## YRu2RhB2 (Cmmm)
revTPSS results
remark: doubtful: it includes the strain energy of another functional's geometry
heat of formation: -0.58 eV/atom

## TiO (No. 189), -2.4% equibiaxial strain in (10-10)
GGA-PBEsol results
electronic DOS in a window of about ±0.2 eV centered on the Fermi energy: 0.142 states/eV per atom
strain energy: 17.79 meV atom⁻¹
mean in-plane normal stress in the tension-positive convention: -12.09 GPa

## TiAl7 (Fm-3m)
PET-OMat-S (machine-learned potential) results
atomic volume: 16.2 Å^3/atom

## InNbO4 (No. 216), at the lattice parameters of YNbO4
r2SCAN+D3(BJ) results
ε(0): 4.5

## BaSrICl3 (No. 160)
SevenNet-l3i5 (machine-learned potential) results
remark: doubtful: the cell and its end members may not have kept one structure
mixing energy relative to BaSrCl4 and BaSrI4 in the R-3m structure: 7.873 meV atom⁻¹

## rock-salt HfN (Fm-3m), +3.6% shear strain between [001] and [110]
MS2 results
calculated energy gap: 0.00 eV
expt.: unstrained HfN (Fm-3m): band gap 0 eV (a metal, no gap)

## TiAg3 (P63/mmc), +2% biaxial strain in the (0001) plane, other dimensions held
HSE03 results
remark: doubtful
strain energy: 8.975 meV atom⁻¹
mean in-plane normal stress in the tension-positive convention: 3.858 GPa

## CsPbCO3F (No. 187), +1.5% (0001) biaxial strain, out-of-plane dimension fixed
PBEsol+SOC results
remark: without LO-TO splitting
highest-frequency Γ mode without LO–TO splitting: 1396 cm-1
expt.: unstrained CsPbCO3F (P-6m2): highest zone-centre phonon 1407 cm⁻¹ (vibrational spectroscopy)

## LaGaZn (No. 12)
GGA-PBEsol results
bulk modulus K: 62 GPa

## L12 TiIr3, +2% equibiaxial strain in (001)
LDA results
remark: without LO-TO splitting
highest-frequency Γ mode without LO–TO splitting: 214 cm-1

## HfAuCuAl (No. 216)
MACE-MPA-0 (machine-learned potential) results
frequency of the lowest Γ-point optical mode (negative values denote imaginary frequencies): 92.12 cm-1

## LiCaBN2 (I-4m2)
EV93 results
electron effective mass m*: 0.58 m0